First-principles data

Compound	Space group	Case	experimental value	Functional	Remark	Result
ThIrSi3	I4mm	-	-	DFT-r2SCAN	-	E_form -0.86 eV/atom
FeCo4Al3	P4/mmm, no. 123	-	-	DFT-r2SCAN	78% if the elements aren't told apart	relative area of the most exposed facet family in the Wulff construction 46 %
Ag6GeO4(SO4)	I41/amd, no. 141	scandium substitutional on germanium	-	the study of a defect (r2SCAN, along one configuration coordinate)	-	full width at half height of the defect luminescence band at 300 K 0.25 eV
Fe5Al8	I-43m	-	-	DFT-r2SCAN	-	average volume per atom 13.2 Å3/atom
Ba2InNbO6	Fm-3m	-	-	r2SCAN+rVV10	-	density 6.77 g/cm3; formation energy ΔEcp relative to the most competing phases -68 meV per atom; atomisation energy per atom 6.08 eV/atom
Cd2SnGeP4(121)	I-4, no. 82	-	-	r2SCAN+rVV10	-	surface energy γ 0.90 J/m²
SrGa2Te4	Cccm, no. 66	-	volume = 32.54 Å³/atom (diffraction)	r2SCAN+rVV10	-	average volume per atom 32.8 Å3/atom
CdZn4Te5	I-4, no. 82	-	-	DFT-r2SCAN	-	magnetization M 0.00 μ_B/atom
HgGa4As4S	R3m	(0001) surface	-	DFT-r2SCAN	may be polar	surface energy γ 0.79 J/m²
MgCd2S3(100)	Cmc21, no. 36	-	-	DFT-r2SCAN	-	CBM depth below vacuum (semi-local functional) 4.27 eV; IE (semilocal DFT) 6.67 eV
Ti2Mo2C3	C2/m	(201) surface	-	DFT-r2SCAN	-	surface energy γ 2.45 J/m²
HoSc(BO3)2	R-3, no. 148	-	-	HSE06 with spin-orbit coupling where it matters, over all directions	without spin-orbit coupling	electron effective mass m* 1.70 m0
LaCo8Si5(001)	I4/mcm, no. 140	-	-	DFT-r2SCAN	-	meta-GGA (r2SCAN) adsorption energy for *F -0.872 eV
Zr5NiSb3	P63/mcm	(11-20) surface, no spin	-	DFT-PBEsol	-	work function φ 4.07 eV
LuAl3C3	P63/mmc, no. 194	start: HSE06	-	G0W0@HSE06 with spin-orbit coupling	-	computed bandgap energy 0.99 eV
Ga3AsTe2Se	Cm, no. 8	zinc substitutional on gallium	-	the study of a defect (r2SCAN+rVV10, against HSE06's band edges, with one trapped carrier's self-interaction removed)	-	defect formation energy at mid-gap under the most favorable growth conditions 0.51 eV